Rh₃Ca₂Sb (R3̄m, no. 166)
functional: r²SCAN
ΔEf: -0.69 eV/atom

Pb₇GeS₈ (P2₁3, no. 198)
functional: r2SCAN+rVV10
ΔEf: -0.60 eV/atom

Ti₇C (P3m1, no. 156)
functional: GGA-PBEsol
ΔEf: -0.23 eV/atom

SnTl₂Sb₂Se₆ (P3̄, no. 147)
functional: r2SCAN+rVV10
ΔEf: -0.39 eV/atom

Ca₂TlAsTe₄ (P2₁/m, no. 11)
functional: r²SCAN
ΔEf: -1.00 eV/atom

Zr₃N₂S (P6₃/mmc, no. 194)
functional: r2SCAN+rVV10
ΔEf: -1.92 eV/atom

Ru₂NbSc (Fm3̄m, no. 225)
functional: r²SCAN
ΔEf: -0.59 eV/atom

BiCa₂H₂ (I4/mmm, no. 139)
functional: r²SCAN
ΔEf: -0.83 eV/atom

In₂Se₃ (indium sesquiselenide) (R3m, no. 160)
functional: HSE06+D3
ΔEf: -0.63 eV/atom
experimental value: formation enthalpy -275.8 kJ/mol (recommended value from an assessment of experiments)

ScKS₂ (R3̄m, no. 166)
functional: r²SCAN
ΔEf: -2.04 eV/atom

WC-type hafnium monosulfide
functional: r²SCAN
ΔEf: -1.69 eV/atom

Mg2GeAs2 (Cm)
functional: HSE06
ΔEf: -0.33 eV/atom

RbZnAs (P-6m2)
functional: r²SCAN
ΔEf: -0.57 eV/atom

CdLuKPo₃ (Cmcm, no. 63)
functional: r2SCAN+rVV10
ΔEf: -0.96 eV/atom

Al₅Sc₄Ca₃ (P4/mmm, no. 123)
functional: GGA-PBEsol
ΔEf: -0.33 eV/atom

wurtzite-derived Mg₂SbN₃
functional: HSE06
ΔEf: -0.39 eV/atom

BaSb₃ (Pm3̄m, no. 221)
functional: r2SCAN+rVV10
ΔEf: -0.50 eV/atom

Au₆Y (R3̄, no. 148), no spin
functional: r²SCAN
ΔEf: -0.42 eV/atom

InBr (indium monobromide) (I4₁/amd, no. 141)
functional: r2SCAN+rVV10
ΔEf: -0.74 eV/atom
experimental value: InBr (Cmcm): formation enthalpy -41.9 kcal/mol (298 K)

rock-salt scandium monophosphide (Fm3̄m, no. 225)
functional: r2SCAN+rVV10
ΔEf: -1.71 eV/atom
experimental value: formation enthalpy -343 kJ/mol (298 K, Knudsen effusion at 1767-2209 K)

LiSn4Se8 (F-43m)
functional: r2SCAN+rVV10
ΔEf: -0.55 eV/atom

gamma′-Ni3Al (Pm-3m)
functional: r²SCAN
ΔEf: -0.42 eV/atom
experimental value: formation enthalpy -0.4198 eV/atom (solution calorimetry)

BeHgBr₄ (P4̄2c, no. 112)
functional: HSE06+D3
ΔEf: -0.81 eV/atom

TeO₂ (tellurium(IV) oxide) (P2₁/c, no. 14)
functional: HSE06
ΔEf: -0.94 eV/atom
experimental value: TeO2 (P41212): formation enthalpy -77.75 kcal/mol (298 K)